Calculated properties

ordered In0.5GaAl0.5O3 in R3, rhombohedral was studied in DFT (r2SCAN), where its enthalpy of formation equals -2.29 eV atom⁻¹.

Within DFT (PBE), Cd2SnZnO4 in Pmm2, orthorhombic is found to have an enthalpy of formation of -1.11 eV atom⁻¹.

Tb2Mn6P5 in I4/mmm, tetragonal was studied in DFT (PBE), where its enthalpy of formation equals -0.79 eV atom⁻¹.

Within DFT (PBEsol), ordered PbZr0.5Ti0.5O3 in Pmm2, orthorhombic (remark: doubtful: it includes the strain energy of another functional's geometry) is found to have an enthalpy of formation of -2.43 eV atom⁻¹.

When ZnS (F-43m) is measured, the formation enthalpy is -206.1 kJ/mol. zinc sulfide in P63mc, hexagonal (input structure: variant 1 in space group P63mc) was studied in MACE-MPA-0 (machine-learned potential), where its enthalpy of formation equals -0.82 eV atom⁻¹.

As measured, MgTe (P63mc) has a formation enthalpy of -208 kJ/mol (powder, tabulated experimental enthalpy). MgTe in Fm-3m (started as P3221) was studied in PET-OMat-S (machine-learned potential), where its enthalpy of formation equals -0.82 eV atom⁻¹.

CuCo2Ni in P-6m2 was studied in PET-OMat-S (machine-learned potential), where its enthalpy of formation equals 0.08 eV atom⁻¹.

LiGaHf2O6 in Pmm2, orthorhombic was studied in PW91, where its enthalpy of formation equals -2.56 eV atom⁻¹.

NbTa2C3 in P-3m1, trigonal was studied in revPBE (remark: doubtful: it includes the strain energy of another functional's geometry), where its enthalpy of formation equals -0.65 eV atom⁻¹.

Within DFT (PBEsol), CoNi3Al4 in R3, rhombohedral is found to have an enthalpy of formation of -0.58 eV atom⁻¹.

Within PET-MAD-S 1.6 (machine-learned potential), BeCd2 in Amm2, orthorhombic is found to have an enthalpy of formation of 0.30 eV atom⁻¹.

ScGe2SbTe5 in P3m1 was studied in DFT-LDA (remark: doubtful: it includes the strain energy of another functional's geometry), where its enthalpy of formation equals -0.39 eV atom⁻¹.

ordered ZrGe0.5Si0.5O4 in R3m, rhombohedral was studied in MACE-MPA-0+D3(BJ) (machine-learned potential), where its enthalpy of formation equals -2.73 eV atom⁻¹.

When RuTe2 (pyrite type, Pa-3) is measured, the formation enthalpy is -179 kJ/mol (298 K). marcasite-type ruthenium ditelluride was studied in PET-OMat-S (machine-learned potential), where its enthalpy of formation equals -0.32 eV atom⁻¹.

Cu3InAlO6 in R3m was studied in RPBE (remark: doubtful: it includes the strain energy of another functional's geometry), where its enthalpy of formation equals -1.14 eV atom⁻¹.

Within rev-vdW-DF2, MoReSe4 in P-6m2, hexagonal is found to have an enthalpy of formation of -0.38 eV atom⁻¹.

Al2B2N3Sb in Amm2, orthorhombic was studied in DFT (PBEsol), where its enthalpy of formation equals -0.26 eV atom⁻¹.

Within LAK, GeZrO4 in Cmmm (remark: doubtful: it includes the strain energy of another functional's geometry) is found to have an enthalpy of formation of -2.76 eV atom⁻¹.

ordered GaTe0.75Se0.25 in P3m1, trigonal was studied in PBE+D3(BJ), where its enthalpy of formation equals -0.36 eV atom⁻¹.

Within SevenNet-0 (machine-learned potential), Sr2TiBiO6 in P4/mmm, tetragonal is found to have an enthalpy of formation of -2.39 eV atom⁻¹.

Within DFT (PBEsol), HfZr2O6 in Immm is found to have an enthalpy of formation of -3.55 eV atom⁻¹.

Within DFT (r2SCAN), NbVMoO8 in Cm is found to have an enthalpy of formation of -2.46 eV atom⁻¹.

Within PBEsol+D3(BJ), CsPbCl2Br in P4/mmm is found to have an enthalpy of formation of -1.57 eV atom⁻¹.

Within DFT (PBE), anti-Ruddlesden–Popper Ba4As2O (remark: doubtful: it includes the strain energy of another functional's geometry) is found to have an enthalpy of formation of -1.50 eV atom⁻¹.

Within MACE-MPA-0 (machine-learned potential), MoReSSe3 in P3m1, trigonal (remark: doubtful: it includes the strain energy of another functional's geometry) is found to have an enthalpy of formation of -0.40 eV atom⁻¹.

Within SevenNet-0 (machine-learned potential), LiNbS2 in P-6m2, hexagonal is found to have an enthalpy of formation of -1.03 eV atom⁻¹.

Experiment gives ZnSe (F-43m) a formation enthalpy of -163 kJ/mol (298 K). Within PET-MAD-S 1.6 (machine-learned potential), zinc selenide in P63/mmc, hexagonal (remark: doubtful: it includes the strain energy of another functional's geometry) is found to have an enthalpy of formation of -0.53 eV atom⁻¹.

NiCuAl2 in Cmmm, orthorhombic was studied in DFT (PBE) (remark: doubtful: it includes the strain energy of another functional's geometry), where its enthalpy of formation equals -0.32 eV atom⁻¹.

InGaAlP3 in Cm, monoclinic was studied in DFT (PBE), where its enthalpy of formation equals -0.42 eV atom⁻¹.

Within DFT (r2SCAN), Sc3InN4 in C2/m is found to have an enthalpy of formation of -1.62 eV atom⁻¹.

VSiCSn in R3m, rhombohedral was studied in rev-vdW-DF2, where its enthalpy of formation equals 0.64 eV atom⁻¹.

Within DFT (PBEsol), Mn2Fe5Ni in Amm2, orthorhombic is found to have an enthalpy of formation of 0.11 eV atom⁻¹.